First-principles data

compound & symmetry & measured & functional & mean atomic volume [A^3/atom] \\
\hline
P4 S9 & P2$_1$/c & volume 25.03 Å³/atom (diffraction) & r²SCAN+D3(BJ) & 24.9 \\